First-principles data

r2SCAN+U run on hexagonal CuFeO2 finished: net magnetic moment μ = 0.00 μ_B/atom [experiment: CuFeO2 (delafossite, rhombohedral, R-3m): saturation moment per atom = 1.25 μB (powder, in a saturating field, 8 K, pulsed-field magnetization)]
r2SCAN+rVV10 run on O4SrTl2 (Fd-3m, cubic) finished: net magnetic moment μ = 0.00 μ_B/atom
hybrid DFT (HSE06) run on BK2LiO3 (C2, monoclinic) finished: net magnetic moment μ = 0.00 μ_B/atom
DFT (r2SCAN) run on KPt3Cu2 (P6/mmm) finished: net magnetic moment μ = 0.00 μ_B/atom
DFT (PBEsol) run on La4I9Br3 (Pm) finished: net magnetic moment μ = 0.00 μ_B/atom
DFT (LDA) run on Co3Th7 (P6_3mc, hexagonal) finished: net magnetic moment μ = 0.00 μ_B/atom
DFT (r2SCAN) run on Co2Ni3Zn5 (Cmmm, orthorhombic) finished: net magnetic moment μ = 0.00 μ_B/atom
r2SCAN+rVV10 run on K2CuCl4·2H2O (P4_2/mnm, tetragonal) (remark: the magnetic order is undecided) finished: net magnetic moment μ = 0.08 μ_B/atom
DFT (r2SCAN) run on As2CaIrRh (I-4m2, tetragonal) finished: net magnetic moment μ = 0.00 μ_B/atom
hybrid DFT (HSE06) run on CsK2AsO4 (I-42m) finished: net magnetic moment μ = 0.00 μ_B/atom
DFT (r2SCAN) run on LiMn2SSe2 (Cmc2_1, orthorhombic) finished: net magnetic moment μ = 1.50 μ_B/atom
DFT (PBEsol) run on K2NbP2 (Ibam, orthorhombic) (remark: the magnetic order is undecided) finished: net magnetic moment μ = 0.00 μ_B/atom
DFT (r2SCAN) run on CuNpOP (P4/nmm, tetragonal) finished: net magnetic moment μ = 0.00 μ_B/atom
DFT (r2SCAN) run on Hf2MoRe3 (Amm2, orthorhombic) finished: net magnetic moment μ = 0.00 μ_B/atom
DFT (r2SCAN) run on HfO3Pb (C2/m, monoclinic) finished: net magnetic moment μ = 0.00 μ_B/atom
DFT (r2SCAN) run on AuS2Ti (R-3m, rhombohedral) finished: net magnetic moment μ = 0.00 μ_B/atom